Computed values

At the r²SCAN level, ordered Ca₂PCl₀.₅I₀.₅ (space group R3̄m) shows a density of 2.895 g/cm³, a mean distance to the nearest neighbour of 2.935 Å, a lattice constant a of 4.243 Å, a lattice constant c of 42.45 Å and a mean distance from the P site to its 6 nearest neighbours of 2.833 Å.

At the SevenNet-l3i5 (machine-learned potential) level, AgCuSc₂S₄ (space group I4̄2m) shows an energy of formation of -1.10 eV per atom.

At the r²SCAN level, CoSiN₂ (space group P6₃/mmc) (lattice fixed to that of CoCN₂) (remark: without LO-TO splitting) shows a top optical phonon of 1364 cm⁻¹.

According to rVV10, ordered RhClI₀.₅Br₁.₅ (space group P1) has an energy of formation of -0.75 eV per atom.

At the CAM-B3LYP level, ordered In₀.₅Ga₀.₅P₀.₂₅As₀.₇₅ (space group P3m1) (uniaxial strain ∥ [0001]: +2.4%) shows a calculated band gap of 2.54 eV.

According to MS-B86bl, 2H-NbS2 (space group P63/mmc) has a density of states within about 0.2 eV of the Fermi level of 0.888 states/eV per atom.

At the HSE level, KMg₄Sb₃ (space group R3̄m) shows a calculated smallest direct gap of 1.363 eV.

According to HSE, LaPdGe2Si (space group I4mm) has a lowest optical phonon at the zone centre (negative if imaginary) of 97.33 cm⁻¹.

According to PET-OMAD-S+D3(BJ) (machine-learned potential), NaPtPS4 (space group I4/mcm) has a volume of 20.9 Å³ per atom.

According to rVV10, NiCoS₂ (space group P4̄m2) has a net moment of 0.00 μB per atom.

At the MACE-MPA-0 (machine-learned potential) level, Nb₂Fe₃Sn₂ (space group R3m) shows a volume of 15.7 Å³ per atom.

According to r²SCAN, TaW₅ (space group Cmmm) (pressurized to 6 GPa) has a density of states within about 0.2 eV of the Fermi level of 0.342 states/eV per atom.

At the BLYP level, Sc₂InSe (space group R3̄m) (remark: doubtful: it includes the strain energy of another functional's geometry) shows an energy of formation of -1.00 eV per atom.

According to SG4, SrPdO₃ (space group P6₃22) has a lowest optical phonon at the zone centre (negative if imaginary) of 46.00 cm⁻¹, a mean electronic relative permittivity of 5.091 and a long-wavelength refractive index (mean over directions) of 2.256.

At the HSE level, MgCd3S4 (space group P3m1) shows a volume of 24.8 Å³ per atom.

According to GGA-PBEsol, CrFe4 (space group I4/mmm) has a transverse speed of sound in a polycrystal of 3.513 km/s and an elastic Debye temperature of 526.1 K.

According to r²SCAN, WNbSiGe (space group Pmm2) has an energy of formation of -0.07 eV per atom.

According to PBE0, ordered In₀.₄Ga₀.₆P₀.₈Sb₀.₂ (space group R3m) ((0001) biaxial strain, ε = -1.6%) has a calculated smallest direct gap of 1.017 eV, an energy relative to the unstrained cell of 6.313 meV/atom and a mean in-plane stress, positive in tension of -2.671 GPa.

According to HSEsol, InAl₄N₂Sb₃ (space group R3m) (remark: doubtful) has a density of states within about 0.2 eV of the Fermi level of 0.138 states/eV per atom.

At the GGA-PBEsol level, LiBaAs (space group P6̄m2) shows a calculated smallest direct gap of 0.527 eV.

At the rVV10 level, CO2 (space group Pa-3) (at 4 GPa) shows a volume of 11.6 Å³ per atom. Experiment gives CO2 (Pa-3) at ambient pressure a volume of 14.82 Å³/atom (150 K, diffraction).

According to r²SCAN, Sn2Si3 (space group Imm2) has a density of states within about 0.4 eV of the Fermi level of 0.066 states/eV per atom.

At the DFT-LDA level, Co2WAl (space group P4/mmm) shows a density of states within about 0.2 eV of the Fermi level of 0.458 states/eV per atom, a mean Fermi velocity of 3.913 10⁵ m/s, a shear modulus (Hill average) of 149.7 GPa, a Young's modulus (Hill average) of 377.8 GPa, an elastic constant C11 of 485.8 GPa and an elastic constant C12 of 135.6 GPa.

At the GFN1-xTB (tight binding) level, 10H-SiC (space group P3m1) ((101̄0) biaxial strain, ε = +1%) shows a volume of 11.5 Å³ per atom. In the lab, unstrained SiC (P3m1) shows a volume of 10.34 Å³/atom (diffraction).

According to r²SCAN+D4, CdMg4S4Se (space group I-4m2) (-4.5% biaxial strain in the (110) plane) has a static permittivity of 6.7.

At the GGA-PBEsol level, CuAu-I-type PtMn (uniaxial strain ∥ [001]: +1.6%) shows an energy relative to the unstrained cell of 1.987 meV/atom and a uniaxial stress, positive in tension of 3.090 GPa.

According to r²SCAN, InBiO₄ (space group Cmcm) has an energy of formation of -1.07 eV per atom.

At the GGA-PBEsol level, Cs₃AgAuCl₂Br₃ (space group I4mm) shows a mean electron mass of 0.37 electron masses.

At the r²SCAN level, Ti6N2O (space group P-31m) shows an energy of formation of -1.63 eV per atom.

At the PET-MAD-S 1.6 (machine-learned potential) level, ordered Mg₀.₅Cd₀.₅Ga₂O₄ (space group F4̄3m) (remark: without LO-TO splitting) shows a top optical phonon of 747 cm⁻¹.

According to r²SCAN, NaZn₂AlS₄ (space group I4̄2m) has a static permittivity of 7.6.

At the r²SCAN level, BaMgCu2 (space group R-3m) (on the lattice of BaMgAu2) shows a density of states within about 0.2 eV of the Fermi level of 0.538 states/eV per atom, a mean Fermi velocity of 5.749 10⁵ m/s, a Drude plasma energy (mean over directions) of 4.708 eV, a Drude plasma energy (in the basal plane) of 5.253 eV, a Drude plasma energy (along c) of 3.365 eV and a resistivity times mean free path, ρλ (mean over directions) of 15.46 10⁻¹⁶ Ω m².